According to PBE, FeMnLaGe2 (space group I-4m2) (+4.5% [110] uniaxial strain) (remark: doubtful) has a net magnetic moment μ of 0.3 μB per atom.
According to r2SCAN+D3(BJ), 1T-PtSe2 (space group P-3m1) (on the lattice of PtS2) has a mean nearest-neighbour distance of 2.468 Å and an average distance from the Se site to its 3 nearest neighbors of 2.468 Å.
At the GLLB-SC level, CuI (space group P3m1) (+2% biaxial strain in the (0001) plane, other dimensions held) shows an effective mass of electrons of 0.24 m_0. In experiments on unstrained CuI (F-43m), the electron mass is 0.33 m_e (weighted average over directions).
According to r²SCAN, Ga6Na3K (space group I4mm) (at p = 1.5 GPa) has a lattice parameter a of 5.895 Å, a unit-cell parameter c of 13.34 Å, a theoretical density of 3.773 g cm⁻³, a mean nearest-neighbour distance of 2.733 Å, a minimum distance from Na to its nearest neighbors of 3.002 Å and a distance from Na to its farthest first-shell neighbor of 3.616 Å.
According to optB88-vdW, infinite-layer SrFeO2 (space group P4/mmm) (spins alternating (100) planes) has a DOS within ~0.4 eV of E_F of 0.536 states/eV per atom, a maximum local spin moment of 2.952 Bohr magnetons and an energy relative to the ferromagnetically initialized state of 91.24 meV per Fe atom. In experiments on SrFeO2 (P4/mmm), the ordered moment is 3.6 μB (for Fe, 10 K, neutron powder diffraction).
According to PBEsol, face-centered cubic Ag has a bulk modulus of 119 GPa. As measured, Ag (Fm-3m) has a bulk modulus of 101 GPa.
At the PBE+D3(BJ) level, Zn2HgCdS4 (space group Cm) (at p = 1.5 GPa) shows a computed VBM–CBM gap of 0.9 eV.
At the AM05 level, BiPt2 (space group P4/nmm) shows a DOS within ~0.2 eV of E_F of 0.513 states/eV per atom.
According to PET-MAD-S 1.6 (machine-learned potential), Na2CoAlO4 (space group C2/m) (-2.4% uniaxial strain along [001]) has a strain-induced change in total energy of 4.957 meV/atom and a σ (uniaxial, tension positive) of -7.136 GPa.
According to PBE, In7CCl12 (space group R-3) has a theoretical density of 3.760 g cm⁻³, a mean nearest-neighbour distance of 2.602 Å, a lattice parameter a of 13.88 Å, a unit-cell parameter c of 9.860 Å and an average distance from the In site to its 6 nearest neighbors of 2.752 Å.
At the PET-OMAD-S+D3(BJ) (machine-learned potential) level, ZnCd3S4 (space group P-43m) shows a cell volume per atom of 23 Å3/atom.
According to AM05, tetragonal WSi2 (space group I4/mmm) (+1.2% [110] uniaxial strain) has a DOS within ~0.2 eV of E_F of 0.084 states/eV per atom.